Bi4As4O11S (space group P-1) by DD-RSH-CAM with spin-orbit coupling → calculated band-gap energy 1.69 eV
reidite (zirconium orthosilicate) by HSE → calculated band-gap energy 5.98 eV [measured: ZrSiO4 (I41/amd): band gap = 7.1 eV (estimate from synchrotron-excited luminescence spectra)]
monoclinic TeSeO4 (space group C2) by HSE → calculated band-gap energy 4.34 eV
orthorhombic CdAlSiAs3 (space group C2221) by HSEsol → calculated band-gap energy 1.82 eV
tetragonal MgPtTeO6 (space group P42nm) by HSE → calculated band-gap energy 2.42 eV
triclinic Mg2AsI5Br2 (space group P-1) by HSE → calculated band-gap energy 3.25 eV
hexagonal SrIn2P2 (space group P63/mmc) by G0W0 with spin-orbit coupling → calculated band-gap energy 1.12 eV
half-Heusler MgCuSb (space group F-43m) by HSE → calculated band-gap energy 0.00 eV